Simulation summary

When Pd [Fm-3m] is calculated with DFT-r2SCAN, the transverse speed of sound in a polycrystal is 1.873 km/s and the elastic Debye temperature is 255.9 K. Experimentally, it has a transverse speed of sound of 1900 m/s (fcc) and a Debye temperature of 275 K (from elastic constants, elastic constants extrapolated to 0 K). When the Co-Rh compound CoRh₄ [I4/m] (at the lattice parameters of IrRh₄) is calculated with DFT-r2SCAN, the transverse speed of sound in a polycrystal is 2.990 km/s and the elastic Debye temperature is 413.2 K. We ran DFT-PBEsol on cadmium chromium nickel oxide (Cd₅CrNi₂O₈) [P4/mmm] and found that its transverse speed of sound in a polycrystal is 2.273 km/s and its elastic Debye temperature is 334.7 K. We ran DFT-PBEsol on potassium palladium sulfide (K₂PdS₂) [Cmc2₁] and found that its transverse speed of sound in a polycrystal is 2.060 km/s and its elastic Debye temperature is 237.1 K. When Cd₃BeS₂Te₂ [Pmm2] is calculated with DFT-PBEsol, the transverse speed of sound in a polycrystal is 1.872 km/s and the elastic Debye temperature is 211.2 K. When Ba5Mg [P4/mmm] is calculated with DFT-HSE06, the transverse speed of sound in a polycrystal is 1.418 km/s and the elastic Debye temperature is 119.6 K. When rubidium barium zinc sulfide (Rb₂BaZn₂S₄) [P-1] (P-1 ordered phase, 50% dissimilar pairs) is calculated with PET-MAD-S 1.6 (machine-learned potential), the transverse speed of sound in a polycrystal is 1.932 km/s and the elastic Debye temperature is 210.3 K. We ran DFT-r2SCAN on BaAgNaSe2 [Cmme] (on the lattice of BaAgCuSe2) and found that its transverse speed of sound in a polycrystal is 1.929 km/s and its elastic Debye temperature is 221.9 K. When MnPdP [P-62m] is calculated with DFT-PBEsol (remark: not the ground state), the transverse speed of sound in a polycrystal is 2.228 km/s and the elastic Debye temperature is 315.4 K. When Co4RuNi [P-6m2] is calculated with DFT-r2SCAN, the transverse speed of sound in a polycrystal is 3.152 km/s and the elastic Debye temperature is 468.0 K. When RhPd3 [Cmmm] is calculated with DFT-PBEsol, the transverse speed of sound in a polycrystal is 2.547 km/s and the elastic Debye temperature is 351.1 K. We ran DFT-PBEsol on Fr3CuAg2P2 [C2/m] and found that its transverse speed of sound in a polycrystal is 1.074 km/s and its elastic Debye temperature is 114.9 K.